DFT results

| Formula | Space group | System | Method | Remark | Result | experiment |
|---|---|---|---|---|---|---|
| MgLu3N | Pm-3m | - | TPSS | - | density of states within about 0.2 eV of the Fermi energy 1.034 states/eV per atom | - |
| tetragonal HgBe₂MgTe₄ | P-42m | - | r2SCAN meta-GGA | - | computed energy band gap 1.17 eV | - |
| trigonal AuAl | P-3m1 | m/n superlattice, m = 2, n = 2 | DFT (PBEsol) | - | ρλ product along [001] 15.71 10⁻¹⁶ Ω m² | - |
| orthorhombic InHgF₅ | Cmcm | - | r2SCAN meta-GGA | - | me* 0.44 m₀ | - |
| NaAlO2 | I-42d | - | r2SCAN meta-GGA | without LO-TO splitting | highest phonon wavenumber at q = 0 (without LO–TO splitting) 812 1/cm | - |
| trigonal NiPb₂F₆ | P-3 | - | rVV10+SOC | - | computed energy band gap 1.64 eV | - |
| cubic Be₄Se₃O | P-43m | - | DFT-LDA | - | lowest zone-centre optic mode frequency (negative when imaginary) 146.0 1/cm; ε∞ (isotropic average) 6.196; long-wavelength index of refraction (isotropic average) 2.489; optical birefringence (extraordinary minus ordinary) 0.000 | - |
| Ba2IrO4 | I4/mmm | +1.2% shear strain between [100] and [001] | LAK | - | density of states within about 0.2 eV of the Fermi energy 0.505 states/eV per atom | - |
| HgP2 | P63/mmc | at 2 GPa | HSE06+D3(BJ) | - | volume 19.8 Å3/atom | - |
| tetragonal Al₂Ga₂In₃Sb₇ | I-4m2 | - | HISS | - | computed lowest direct bandgap 1.171 eV; mh* (harmonic average over directions) 0.142 m₀; arithmetic mean of the Voigt and Reuss shear moduli 31.98 GPa; modulus of elasticity (Hill average) 80.32 GPa; elastic stiffness c11 102.9 GPa; elastic stiffness c12 21.39 GPa | - |
| rhombohedral Zn₅STe₄ | R3m | +1.12% [11-20]/[0001] shear strain | PET-MAD-S 1.6 (machine-learned potential) | - | lowest zone-centre optic mode frequency (negative when imaginary) 32.54 1/cm | - |
| NbVRu2 | P4/mmm | - | HSE12s | without LO-TO splitting | highest phonon wavenumber at q = 0 (without LO–TO splitting) 262 1/cm | - |
| Co2N | Pnnm | - | HSE06 hybrid DFT | - | computed energy band gap 0.00 eV | - |
| orthorhombic AgCu₂ | Cmcm | in the Cu₂In lattice | r²SCAN+SOC | - | computed energy band gap 0.00 eV | - |
| Sc3In2YN6 | P2/m | - | PET-OMAD-S (machine-learned potential) | without LO-TO splitting | highest phonon wavenumber at q = 0 (without LO–TO splitting) 634 1/cm | - |
| tetragonal GaHg₂CuTe₄ | I-42m | - | DFT (PBEsol) | - | bulk elastic modulus 48 GPa | - |
| tetragonal Sr₃AsIBr₂ | P4/mmm | - | DFT-LDA | - | computed energy band gap 1.18 eV | - |
| orthorhombic CsC | Immm | - | HSE06 hybrid DFT | - | volume 35.6 Å3/atom | - |
| orthorhombic Pb₆S₂Te₃Se | Amm2 | - | TPSS | - | me* 0.54 m₀ | - |
| cubic CoFeMoSi | F-43m | - | PBEsol+SOC | - | net spin moment 0.66 Bohr magnetons per atom | - |
| CdP2 | Pna21 | - | DFT (PBEsol) | without LO-TO splitting | highest phonon wavenumber at q = 0 (without LO–TO splitting) 459 1/cm | CdP2 (P43212): highest zone-centre phonon = 465.7 cm⁻¹ (single crystal, infrared reflectance) |
| tetragonal Ta₂Ti₂N₃ | I4/mmm | - | DFT (PBEsol) | without LO-TO splitting | highest phonon wavenumber at q = 0 (without LO–TO splitting) 637 1/cm | - |
| Hf3Fe2Ni | P4/mmm | - | WC | without LO-TO splitting | highest phonon wavenumber at q = 0 (without LO–TO splitting) 227 1/cm | - |
| tetragonal In₂AsSb | P-4m2 | - | DFT (PBEsol) | - | ⟨dNN⟩ 2.703 Å; lattice parameter along the a axis 4.462 Å; lattice constant c 6.305 Å; avg. NN distance at the In site (4 neighbors) 2.733 Å | - |